Calculated properties

Q: What does DD-r2SCANH with spin-orbit coupling give for trigonal Sr3BaCs4As4O12 [P3]?
A: The calculated electronic band gap is 5.82 eV.

Task: estimate the r2SCAN+U result for monoclinic NaCuO2 (sodium cuprate(III)) [C2/m] (temperature: 300).
Answer: largest principal value of the r2SCAN+U BTE lattice thermal conductivity tensor at 300 K 41.05 W m-1 K-1, r2SCAN+U BTE mean phonon thermal conductivity at 300 K neglecting phonon-isotope scattering 19.11 W m-1 K-1, 4-phonon to total scattering rate ratio τ_4ph⁻¹/τ_tot⁻¹ for heat-carrying modes (phonon BTE, r2SCAN+U, 300 K) 13.9 %, mean free path at which the normalized cumulative κph reaches 0.5 at 300 K in r²SCAN+U BTE calculations 25.7 nm, r2SCAN+U phonon thermal conductivity in the a direction at 300 K from Boltzmann transport theory 6.31 W m-1 K-1 and κ_lat,b (300 K, BTE, r²SCAN+U) 41.05 W m-1 K-1

Task: estimate the r²SCAN result for orthorhombic ZnBa2As2 [Ibam].
Answer: modulus of rigidity 22 GPa and Young's modulus (Y) 55 GPa

Q: What does r2SCAN+rVV10 give for rhombohedral La4Li6Se7 [R-3m]?
A: The volume is 22.8 A^3/atom.

Q: What does r²SCAN give for CuTaMoO6 [P21]?
A: The B0 is 141 GPa.

In the lab, LiCoO2 (R-3m) shows a thermal conductivity of 4 W/(m K) (polycrystal, 280 K, steady-state).
Q: What does r2SCAN+U give for layered lithium cobaltate (temperature: 300)?
A: The lattice thermal conductivity along the c axis at 300 K (BTE, r2SCAN+U) is 8.42 W m-1 K-1.

Task: estimate the r²SCAN result for ThRe2SiC [Cmcm].
Answer: ΔHf -0.53 eV/atom

Task: estimate the r2SCANh result for orthorhombic In2BaO4 [Pna2_1].
Answer: magnetic moment per atom 0.00 μ_B/atom

Q: What does HSE give for orthorhombic OsFeSi4 [Cmce]?
A: The calculated electronic band gap is 1.30 eV.

Q: What does r2SCAN+rVV10 give for orthorhombic BeSiS3 [C222_1]?
A: The average sound velocity vm is 4.56 km s⁻¹, the maximum sound velocity over all directions is 8.21 km s⁻¹, the minimum sound velocity over all directions is 2.97 km s⁻¹, the polycrystalline specific acoustic impedance ρv_L is 17.1 MRayl and the Cahill–Watson–Pohl κL,min at T = 300 K is 1.04 W m-1 K-1.

Measurements on TaC (B1, Fm-3m) find a shear modulus of 220 GPa (300 K). Measurements on TaC (Fm-3m) find a Young's modulus of 540 GPa.
Task: estimate the r²SCAN result for hexagonal TaC (tantalum monocarbide) [P6_3/mmc].
Answer: modulus of rigidity 217 GPa and Young's modulus (Y) 534 GPa

Q: What does perturbation theory (r2SCAN) give for MgGa2GeSb4 [I-42m] (temperature: 600, bands: hse06, carriers: electrons, doping: 19)?
A: The high-frequency dielectric constant ε∞ used in the AMSET calculation is 14.7.

Task: estimate the r2SCAN+rVV10 result for trigonal Ir6Rh4Ag2Sb8Te7Se9 [P3].
Answer: theoretical density 9.41 g/cm3, signed distance to the hull of all other phases (positive above) 40 meV/atom, cohesive energy Ec 4.31 eV/atom and density of states at the Fermi level 0.04 per eV per atom

Task: estimate the r²SCAN result for stillwellite-type lanthanum borogermanate [P3_1].
Answer: largest eigenvalue of κ_lat (r2SCAN, phonon BTE, T = 300 K) 4.83 W m-1 K-1 and r2SCAN-calculated κph/CLTE at T = 300 K 0.80 MW/m

Task: estimate the r²SCAN result for monoclinic Mo2VCa2RbCs2O12 [C2/c].
Answer: theoretical density 3.69 g/cm3, signed distance to the hull of all other phases (positive above) 53 meV/atom and cohesive energy Ec 5.38 eV/atom

Task: estimate the r²SCAN result for rhombohedral ZnHgBi2Ba4O12 [R-3].
Answer: magnetic moment per atom 0.00 μ_B/atom